formula  space group  lab value  method  theoretical band gap [eV]
Li2O  Fm-3m  optical gap = 6.6 eV (optical absorption)  PBE+D3  5.19